DFT results

Crystal; Symmetry; Case; Functional; Remark; Result; observed
cubic CuNi₂Zn; Fm3̄m, cubic; on the lattice of Ni2CuSn; DFT (r2SCAN); -; "near-Fermi-level density of states (DOS, window half-width ≈ 0.2 eV) 0.334 states/eV per atom; mean Fermi speed 5.181 10⁵ m/s; maximum spin magnetic moment on a single atom 0.000 Bohr magnetons"; -
trigonal Al₃Ga₅S₃Se₅; P3m1, trigonal; +1.5% uniaxial strain along [1-100]; HSE06+D3; -; "calculated minimum direct band gap 2.252 eV; strain energy per atom 1.430 meV atom⁻¹; longitudinal stress in uniaxial tension (+) or compression (−) 1.378 GPa"; -
cubic NiPbTi; F4̄3m, cubic; on the lattice of TiPtPb; PET-OMat-S+D3(BJ) (machine-learned potential); -; bulk elastic modulus 60 GPa; -
tetragonal Mn₃Ni₂; P4/mmm, tetragonal; -; SevenNet-0 (machine-learned potential); -; average volume per atom 11.7 Å^3/atom; -
monoclinic OSe₂; C2, monoclinic; -; HSE06+D3; doubtful: it relaxed to a cell whose proportions differ from the given one's by over 8%; bulk elastic modulus 16 GPa; -
orthorhombic CrMo₅Ta₆; Immm, orthorhombic; -; MACE-MPA-0 (machine-learned potential); -; lowest zone-center optical phonon frequency (negative if imaginary) 111.0 cm⁻¹; -
monoclinic GeN₈Si₂Sn₃; Cm, monoclinic; at 5 GPa; DFT (LDA); -; calculated band gap 1.52 eV; -
monoclinic AgAu₈In₂; C2/m, monoclinic; -; OFR2; -; near-Fermi-level density of states (DOS, window half-width ≈ 0.4 eV) 0.296 states/eV per atom; -
MnAg2; Pnma; -; MACE-MPA-0 (machine-learned potential); -; ΔHf 0.19 eV/atom; -
triclinic Ag₂BeSnTe₄; P1, triclinic; -; DFT (PBEsol); -; "near-Fermi-level density of states (DOS, window half-width ≈ 0.4 eV) 0.252 states/eV per atom; E − E(I4̄2m ordering) 6.376 meV atom⁻¹"; -
ferberite (iron(II) tungstate); P2/c, monoclinic; +2.25% biaxial strain in the (001) plane, other dimensions held; optB88-vdW; -; "near-Fermi-level density of states (DOS, window half-width ≈ 0.4 eV) 0.502 states/eV per atom; degree of spin polarisation around EF -99.77 %; maximum spin magnetic moment on a single atom 3.589 Bohr magnetons; strain energy per atom 11.79 meV atom⁻¹; ⟨σ∥⟩ (tension positive) 7.111 GPa"; unstrained FeWO4 (P2/c): ordered moment 4.75 μB (for Fe, 30 K, neutron powder diffraction)
monoclinic Cr₂N₄NbTi; P2/m, monoclinic; spins parallel; DFT (r2SCAN); -; average volume per atom 9.6 Å^3/atom; -
BaCaGeS4; P21/m; -; PET-OMat-S (machine-learned potential); -; ΔHf -1.41 eV/atom; -
orthorhombic B₂Co₃In₂; Cmmm, orthorhombic; -; hybrid DFT (HSE06); -; calculated band gap 0.00 eV; -
Mg2Sc2Co; I4/mmm; at 2 GPa; DFT (PBEsol); doubtful: the k-mesh, or the interpolation on it, may be too coarse; magnetization M 0.11 μ_B/atom; -
LiLa2RuO6; P21/c; +1.2% biaxial strain in the (001) plane; hybrid DFT (HSE06); -; "maximum spin magnetic moment on a single atom 2.131 Bohr magnetons; median photon energy of the optical transitions 8.393 eV"; unstrained LiLa2RuO6 (P21/c): ordered moment 2.2 μB (powder, for Ru, neutron diffraction)
2H β-gallium(II) selenide; -; -0.5% uniaxial strain along [0001]; B3LYP; -; calculated band gap 2.17 eV; unstrained GaSe (P63/mmc): band gap 2.01 eV (295 K, photoluminescence peak)
2H-gallium antimonide; -; -; PET-OMAD-S (machine-learned potential); -; average volume per atom 28.5 Å^3/atom; -
Cu4Si; I4/m; -1% uniaxial strain along [110]; DFT (r2SCAN); -; near-Fermi-level density of states (DOS, window half-width ≈ 0.2 eV) 0.249 states/eV per atom; -
triclinic Al₅AsGaN₅; P1, triclinic; +2.4% biaxial strain in the (001) plane; hybrid DFT (HSE06); -; "a-axis length 4.720 angstrom; lattice parameter b 5.727 angstrom; c-axis length 6.447 angstrom; ρ 3.880 g/cm^3; average nearest-neighbor distance 1.962 angstrom; min. N–1NN distance 1.912 angstrom"; -
monoclinic As₄S₃Se₂; C2/c, monoclinic; -2.4% uniaxial strain along [100]; rev-vdW-DF2; -; me* 0.55 m₀; -
tetragonal FHNa₂; P4/mmm, tetragonal; -; r2SCANh; -; "absorption edge at α = 10 μm⁻¹ 6.421 eV; R(589 nm) 3.566 %; n(589 nm) 1.466; k (589 nm) 0.000; n(193 nm) 2.059; k (193 nm) 0.146"; -
monoclinic AlGa₂In₃P₆; Pm, monoclinic; at 3 GPa; PET-OMAD-S+D3(BJ) (machine-learned potential); -; average volume per atom 21.3 Å^3/atom; -
rhombohedral Hg₃Se₂Te₂Zn; R3m, rhombohedral; -; DFT (LDA); -; "Hill shear modulus 17.93 GPa; E_Hill 49.30 GPa; C11 95.45 GPa; C12 52.93 GPa; C13 48.38 GPa; C33 101.2 GPa"; -